Calculated properties

Task: estimate the GGA-PBEsol result for CaScS2 in R-3m.
Answer: intrinsic resistivity at 300 K 21.6 μΩ cm

Task: estimate the GGA-PBEsol result for LaAg₄Al₂ in I4/mmm.
Answer: intrinsic resistivity at 300 K 21.0 μΩ cm

Q: What does GGA-PBEsol give for YPdZn in Cmcm?
A: The intrinsic resistivity at 300 K is 18.3 μΩ cm.

In the lab, Hf2Ge (I4/mcm) shows a resistivity of 40 μΩ cm (polycrystal, 293 K, four-probe).
Task: estimate the r²SCAN result for Hf2Ge in I4/mcm.
Answer: intrinsic resistivity at 300 K 22.9 μΩ cm

Q: What does r²SCAN give for Rh₂Cu₃Al₃ in P6̄2m?
A: The intrinsic resistivity at 300 K is 12.9 μΩ cm.

Task: estimate the r²SCAN result for Sc₄NiIr₃ in I4/mmm.
Answer: intrinsic resistivity at 300 K 8.7 μΩ cm

Task: estimate the r²SCAN result for CuTe2 in Pnnm.
Answer: intrinsic resistivity at 300 K 33.9 μΩ cm

Task: estimate the GGA-PBEsol result for ordered Ba₀.₅Sr₀.₅TaO₃ in P4/mmm ([001]–[110] shear strain: +2.4%).
Answer: intrinsic resistivity at 300 K 9.5 μΩ cm

Q: What does GGA-PBEsol give for SrCa2Cu in P4mm?
A: The intrinsic resistivity at 300 K is 20.9 μΩ cm.

Task: estimate the r²SCAN result for Ca₂PtCu₃ in R3̄m.
Answer: intrinsic resistivity at 300 K 24.5 μΩ cm

Task: estimate the r²SCAN result for YZr₃ in P6₃/mmc.
Answer: intrinsic resistivity at 300 K 49.7 μΩ cm

Task: estimate the GGA-PBEsol result for TiVMoCu in F4̄3m.
Answer: intrinsic resistivity at 300 K 36.1 μΩ cm

Task: estimate the r²SCAN result for Ta3Ru in Cmcm.
Answer: intrinsic resistivity at 300 K 12.8 μΩ cm

Q: What does GGA-PBEsol give for Pt₃Cu in P6₃/mmc?
A: The intrinsic resistivity at 300 K is 11.8 μΩ cm.

In the lab, NiSi (Pnma) shows a resistivity of 14 μΩ cm.
Task: estimate the r²SCAN result for NiSi in Pmmn.
Answer: intrinsic resistivity at 300 K 11.1 μΩ cm

Task: estimate the GGA-PBEsol result for La2AgZn3 in Cm.
Answer: intrinsic resistivity at 300 K 76.7 μΩ cm

Task: estimate the GGA-PBEsol result for TiRh₄Zn₂Al in P4/mmm.
Answer: intrinsic resistivity at 300 K 6.9 μΩ cm

Task: estimate the GGA-PBEsol result for TaNb₆Pd in I4/mmm.
Answer: intrinsic resistivity at 300 K 25.1 μΩ cm

Q: What does r²SCAN give for Heusler ScNi₂Sn?
A: The intrinsic resistivity at 300 K is 43.6 μΩ cm.

Task: estimate the r²SCAN result for BaNbRhAs₂ in I4̄m2 (remark: doubtful).
Answer: intrinsic resistivity at 300 K 163.1 μΩ cm

Task: estimate the GGA-PBEsol result for CaRhSn₃ in I4mm.
Answer: intrinsic resistivity at 300 K 35.3 μΩ cm

Q: What does GGA-PBEsol give for MgNiAgIn in F4̄3m?
A: The intrinsic resistivity at 300 K is 7.5 μΩ cm.

Q: What does GGA-PBEsol give for YRhInAl₄ in P4/mmm?
A: The intrinsic resistivity at 300 K is 11.9 μΩ cm.

Q: What does GGA-PBEsol give for CuNi₄Zn₅ in P4/mmm?
A: The intrinsic resistivity at 300 K is 4.6 μΩ cm.